Calculations on monoclinic BiTeSe3 in P21/m (at 6 gigapascals) with HSE06 yield a calculated bandgap of 0.00 eV.
Measurements on unstrained CrSi2 (C40, P6222) find a band gap of 0.35 eV (thermal gap, resistivity and Hall effect). With SCAN+rVV10, we obtain for hexagonal chromium disilicide (+1% uniaxial deformation along [11-20]) a calculated bandgap of 0.63 eV.
Calculations on tetragonal Rb2GeH5F in I4mm (keeping the Rb2SiH5F lattice) with SCAN yield a calculated bandgap of 2.22 eV.
Calculations on tetragonal WAlGe in I4mm with HSE06 yield a calculated bandgap of 0.00 eV.
Calculations on rhombohedral AsSb2S4 in R-3m with r²SCAN+rVV10 yield a calculated bandgap of 0.00 eV.
Calculations on NaGaO2 in R-3m (on the lattice of AgGaO2) with optB88-vdW yield a calculated bandgap of 1.19 eV.
With AM05, we obtain for anti-Ruddlesden–Popper Ca4Bi2O ((100) in-plane biaxial strain of +4.5%) a calculated bandgap of 0.53 eV.
Calculations on monoclinic Hf2ZrO in Cc (+1% (001) biaxial strain, out-of-plane dimension fixed) with HISS yield a calculated bandgap of 0.00 eV.
With rev-vdW-DF2, we obtain for Ge2Ga2Se5 in P-3m1 a calculated bandgap of 0.00 eV.
With LDA, we obtain for monoclinic In2Se5 in Cc a calculated bandgap of 0.92 eV.
Calculations on triclinic GaAlSTeSe in P1 (ordered, space group P1, 71% unlike pairs) with r²SCAN+D3(BJ) yield a calculated bandgap of 2.45 eV.
Experiment gives Cr3Si (A15, Pm-3n) a band gap of 0 eV (metallic, no gap). Calculations on cubic trichromium silicide (Cr3Si) in Fm-3m with r²SCAN+SOC (remark: doubtful) yield a calculated bandgap of 0.00 eV.
Calculations on monoclinic SrCaLa2Ag2Se6 in Pm with HSE06 yield a calculated bandgap of 1.95 eV.
Calculations on monoclinic Ag7Ni3 in C2/m with r2SCAN yield a calculated bandgap of 0.00 eV.
With LDA, we obtain for rhombohedral C3H12AlN in R3m ((11-20) in-plane biaxial strain of +2.4%) a calculated bandgap of 4.95 eV.
When unstrained Ag3PS4 (Pmn21) is measured, the band gap is 2.43 eV (powder, diffuse reflectance). Calculations on tetragonal silver orthothiophosphate (Ag3PS4) in I-42m ((001) in-plane biaxial strain of -1%) with evGW@r²SCAN yield a calculated bandgap of 2.41 eV.
With r2SCAN, we obtain for trigonal Ti3Ru4Ni2Al3 in P-3m1 (ordered, space group P-3m1, 67% unlike pairs) a calculated bandgap of 0.00 eV.
Calculations on tetragonal Sc2YAlN4 in P4mm with BLYP (remark: doubtful: the gap is so narrow that the bands may be crossed or inverted) yield a calculated bandgap of 0.11 eV.
Calculations on tetragonal Cd2SSe in I41/amd with HSE06 yield a calculated bandgap of 0.67 eV.
Calculations on tetragonal CaCoNiGe2 in P42/mmc with v2-sregTM yield a calculated bandgap of 0.00 eV.
Calculations on tetragonal BeMnS2 in I-42d with HSE06 yield a calculated bandgap of 3.89 eV.
Calculations on orthorhombic RhAuCu4 in Pmmm with HSE06 yield a calculated bandgap of 0.00 eV.
As measured, unstrained As2Te3 (C2/m) has a band gap of 1.0 eV (298 K). With r²SCAN+rVV10, we obtain for monoclinic diarsenic tritelluride (under +3% shear between [001] and [010]) a calculated bandgap of 0.47 eV.
Calculations on tetragonal MnFe5Tl4 in P4/mmm with HISS (remark: doubtful: it relaxed to a cell whose proportions differ from the given one's by over 8%) yield a calculated bandgap of 0.00 eV.